{"formula": "Al3 Fe1 Tc2", "sg": "Pmmm", "xc": "DFT-r2SCAN", "average volume per atom [A^3/atom]": 13.8}
{"formula": "Pb3CdSe4", "sg": "Pm-3m", "xc": "r2SCAN+rVV10", "average volume per atom [A^3/atom]": 27.4}
{"formula": "CdAsP", "sg": "I212121", "xc": "r2SCAN+rVV10", "average volume per atom [A^3/atom]": 23.4}
{"formula": "Ba6N3Br2F", "sg": "C2/m", "xc": "DFT-r2SCAN", "average volume per atom [A^3/atom]": 27.7}
{"formula": "ilmenite-type LiAsO3", "sg": "R-3", "experiment": "volume 9.48 Å³/atom (diffraction)", "xc": "DFT-r2SCAN", "average volume per atom [A^3/atom]": 9.5}
{"formula": "Nb1 Rh1", "sg": "P4/mmm", "experiment": "volume 15.38 Å³/atom (diffraction)", "xc": "DFT-r2SCAN", "average volume per atom [A^3/atom]": 15.6}
{"formula": "Mg1 Si1 Zn1", "sg": "P6₃/mmc", "xc": "DFT-r2SCAN", "average volume per atom [A^3/atom]": 17.8}
{"formula": "Cd1 Cu2 Ge1 S1 Se3", "sg": "Cm", "xc": "r2SCAN+rVV10", "average volume per atom [A^3/atom]": 21.9}
{"formula": "Al1 Cr1 F6", "sg": "Fm-3m", "xc": "DFT-r2SCAN", "average volume per atom [A^3/atom]": 12.7}
{"formula": "γ-tritin tetranitride", "xc": "DFT-HSE06", "average volume per atom [A^3/atom]": 13.0}
{"formula": "LaRhAl", "sg": "Pnma", "xc": "DFT-r2SCAN", "average volume per atom [A^3/atom]": 21.0}
{"formula": "Co1 Cu2 O2 S2 Sr2", "sg": "I4/mmm", "experiment": "volume 15.68 Å³/atom (diffraction)", "xc": "DFT-r2SCAN", "average volume per atom [A^3/atom]": 15.7}